Simulation summary

Q: What does HSEsol give for Y$_{3}$GaO$_{6}$ in Cmc2$_{1}$?
A: The calculated smallest direct gap is 5.479 eV.
Experiment gives it a band gap of 5.49 eV (powder, UV-visible absorption).

Task: estimate the B3LYP result for C$_{17}$H$_{15}$NO$_{4}$ in P1.
Answer: calculated smallest direct gap 3.701 eV

Task: estimate the HSE06 result for SnGe4S2Te3 in Cm.
Answer: calculated smallest direct gap 0.641 eV

Task: estimate the HSE06 result for ytterbium(II) selenide in Pm$\bar{3}$m.
Answer: calculated smallest direct gap 0.723 eV

Task: estimate the r²SCAN+D3(BJ) result for C$_{10}$H$_{3}$Br$_{2}$Cl$_{2}$IN$_{2}$ in P1 (at 1 GPa).
Answer: calculated smallest direct gap 3.267 eV

Q: What does HSE12 give for Ba$_{4}$SrPbN$_{2}$Bi$_{2}$ in Cmmm?
A: The calculated smallest direct gap is 0.645 eV.

Q: What does AM05 give for LiSc$_{2}$BiO$_{6}$ in R3 (-0.75% biaxial strain in the (0001) plane)?
A: The calculated smallest direct gap is 2.467 eV.

Q: What does HSE06+D3(BJ) give for C2H6Te2 in P212121?
A: The calculated smallest direct gap is 3.133 eV and the hole mass (harmonic mean over directions) is 1.081 m_e.

Q: What does HSE06 give for Cd6TiO8 in Fm-3m (at 6 GPa)?
A: The calculated smallest direct gap is 1.774 eV and the hole mass (harmonic mean over directions) is 0.804 m_e.

Task: estimate the mBJ result for InB$_{3}$N$_{2}$P$_{2}$ in Pmm2 (-1.5% biaxial strain in the (010) plane) (remark: doubtful: the gap is so narrow that the bands may be crossed or inverted).
Answer: calculated smallest direct gap 0.781 eV

Task: estimate the HSE06 result for SrCu6F8 in R-3 (+2.25% biaxial strain in the (0001) plane, other dimensions held).
Answer: calculated smallest direct gap 1.955 eV

Task: estimate the HSE06+D3(BJ) result for SbSc$_{3}$Se$_{6}$ in P2$_{1}$/m.
Answer: calculated smallest direct gap 1.662 eV